Si3C in #160 by GFN1-xTB (tight binding) (remark: doubtful: it relaxed to a cell whose proportions differ from the given one's by over 8%) → lowest optical phonon at the zone centre (negative if imaginary) 133.5 cm⁻¹
wurtzite CuH, under biaxial strain of +1% in the (10-10) plane by PBE → volume 8.1 Å³ per atom [lab value: unstrained CuH (P63mc): volume = 8.36 Å³/atom (diffraction)]
NbMoN2 in #187, at 10 gigapascals by PBEsol → volume 9.9 Å³ per atom
LuNi4P2 in #136 by SevenNet-l3i5 (machine-learned potential) → formation energy -0.87 eV per atom
KO3Br in #160, [0001]–[11-20] shear strain: +1.5% by PBEsol → calculated band gap 3.50 eV
PtNiGe2 in #11, under biaxial strain of -0.5% in the (001) plane by PBE → longest distance from Ge to its first shell of neighbours 2.850 Å, strain normal to the (001) plane 0.576 %
Lu6ZnGeC2 in #123 by PET-MAD-S 1.6 (machine-learned potential) (remark: without LO-TO splitting) → highest zone-center phonon frequency 561 cm⁻¹
tetragonal Ruddlesden-Popper Sr3Hf2O7, under uniaxial strain of -1.2% in the [110] direction by CHGNet 0.3.0 (machine-learned potential) → volume 14.9 Å³ per atom
Ga5N2As3 in #5, under biaxial strain of -3% in the (100) plane by PBEsol → energy relative to the unstrained cell 17.69 meV/atom, mean in-plane stress, positive in tension -5.615 GPa
ordered Ga0.5Al0.5Sb in #8, under uniaxial strain of +1.5% in the [010] direction by PET-OMat-S+D3(BJ) (machine-learned potential) → volume 29.2 Å³ per atom
InSbPAs in #25, under biaxial strain of -1.5% in the (010) plane by PBEsol → longest distance from P to its first shell of neighbours 2.857 Å, strain normal to the (010) plane 0.719 %
rhombohedral GaLaO3, under biaxial strain of +2.4% in the (0001) plane by r2SCAN → lowest optical phonon at the zone centre (negative if imaginary) 72.03 cm⁻¹
KAg4In6 in P-6m2 by PET-OMAD-S (machine-learned potential) → shear modulus (Hill average) 19.59 GPa, Young's modulus (Hill average) 52.21 GPa, elastic constant C11 79.74 GPa, elastic constant C12 43.96 GPa, elastic constant C13 37.33 GPa, elastic constant C33 71.63 GPa
In3P2As in #156, under biaxial strain of +2% in the (0001) plane by GFN1-xTB (tight binding) → energy relative to the unstrained cell 7.400 meV/atom, mean in-plane stress, positive in tension 2.143 GPa
TiNbV2N4 in P3m1 by PBE → formation energy -1.15 eV per atom
GdLaBr6, atomically thin sheet, using the GdYBr6 cell parameters by PBE → largest spin moment on one atom 6.767 μB
SnWS2Se2 in #156 by LDA → density of states within about 0.2 eV of the Fermi level 0.249 states/eV per atom
EuCuC4 in #139 by PBE+U → volume 13.8 Å³ per atom
ordered GaP0.6As0.4 in #160 by PBE → hole mass (harmonic mean over directions) 0.129 m_e
BiSb5Te9, atomically thin sheet by PBE → lattice constant a 4.329 Å, lattice constant b 22.54 Å, mean distance to the nearest neighbour 3.052 Å, height between the outermost atoms 7.493 Å, shortest distance from Sb to its first shell of neighbours 2.995 Å, longest distance from Sb to its first shell of neighbours 3.231 Å
CdBi2Sb2Te7 in #156 by HSE06@PBE → calculated band gap 0.44 eV
ordered In0.75Al0.25P0.75As0.25 in #156, under uniaxial strain of +0.75% in the [0001] direction by PET-OMat-S (machine-learned potential) → volume 25.8 Å³ per atom
LaNbO4 in P-4m2, at 4 GPa by PBEsol → calculated smallest direct gap 1.926 eV [lab value: LaNbO4 (C2/c): optical gap = 4.35 eV (from a fit that allows for excitons, at an unstated temperature, by diffuse reflectance, on a powder)]
K2RbBiCl6 in #225, at 4.5 gigapascals by optB88-vdW → calculated band gap 3.70 eV
Cd2BiTaO6 in #148 by PBE → shear modulus (Hill average) 61.09 GPa, Young's modulus (Hill average) 160.1 GPa, elastic constant C11 249.6 GPa, elastic constant C12 120.9 GPa, elastic constant C13 91.98 GPa
HfWN2 in #187, under biaxial strain of -1% in the (10-10) plane by LDA → lattice constant c 5.746 Å, density 15.55 g/cm³, mean distance to the nearest neighbour 2.162 Å, shortest distance from Hf to its first shell of neighbours 2.281 Å, longest distance from Hf to its first shell of neighbours 2.293 Å, strain normal to the (10-10) plane 0.621 %
Fe3Co3PtNi5 in #6 by LDA → net magnetic moment 1.34 μB per atom
Al2B2N3As in #25 by PET-OMat-S (machine-learned potential) (remark: without LO-TO splitting) → highest zone-center phonon frequency 894 cm⁻¹
YSc2AlN4 in #139 by revPBE → volume 11.9 Å³ per atom
Pt3Al in #221 by r2SCAN (remark: doubtful: it includes the strain energy of another functional's geometry) → formation energy -0.72 eV per atom [lab value: Pt3Al (P4/mbm): formation enthalpy = -280 kJ/mol (quoted from the de Boer 1988 and Pretorius 1991 compilations)]
LaAl2Ge2 in #164 by PBE → lattice constant a 4.329 Å, lattice constant c 7.016 Å, density 4.931 g/cm³, mean distance to the nearest neighbour 2.691 Å [lab value: a = 4.297, c = 7.013 Å (diffraction)]
Pb2BiTaO6 in P4/mmm, at 12 GPa by revTPSS → density of states within about 0.2 eV of the Fermi level 0.203 states/eV per atom